Computed values

According to r2SCAN meta-GGA, LaZrAs4 in Pmn21 has an atomic volume of 22.1 Å^3/atom. According to r2SCAN meta-GGA, NpTa2O6 in P4/mmm has an atomic volume of 13.8 Å^3/atom. At the r²SCAN+rVV10 level, Mg2SeI2 in P-3m1, trigonal shows an atomic volume of 28.2 Å^3/atom. At the r²SCAN+rVV10 level, LiNb2Se4 in Pnnm shows an atomic volume of 20.2 Å^3/atom. At the r2SCAN meta-GGA level, CrMgF3 in Pm-3m, cubic shows an atomic volume of 12.0 Å^3/atom. At the HSEsol level, Cu3AsS4 in Pmn21, orthorhombic shows an atomic volume of 17.8 Å^3/atom. As measured, it has a volume of 18.27 Å³/atom (diffraction). According to r2SCAN meta-GGA, Pd2HgF6 in Pmn21, orthorhombic has an atomic volume of 15.0 Å^3/atom. At the r2SCAN meta-GGA level, InAuSc in P-62m, hexagonal shows an atomic volume of 20.4 Å^3/atom. According to r²SCAN+rVV10, MnOF in P21/c has an atomic volume of 11.1 Å^3/atom. At the r²SCAN+rVV10 level, MgMn2Ga2Si in P4mm shows an atomic volume of 15.8 Å^3/atom. At the r2SCAN meta-GGA level, U2ON in R-3m, rhombohedral shows an atomic volume of 14.6 Å^3/atom. According to r²SCAN+rVV10, HgB2S4 in R-3, rhombohedral has an atomic volume of 24.1 Å^3/atom. According to HSE06 hybrid DFT, gold(II) fluoride in C2/m, monoclinic has an atomic volume of 19.1 Å^3/atom. At the DFT (PBE) level, W3TaLiB5 in P-1, triclinic shows an atomic volume of 10.4 Å^3/atom. At the r2SCAN meta-GGA level, Mo2TaB2 in P4/mbm, tetragonal shows an atomic volume of 11.8 Å^3/atom. According to r²SCAN+rVV10, Cs2TiNbSe6 in Cm has an atomic volume of 29.7 Å^3/atom.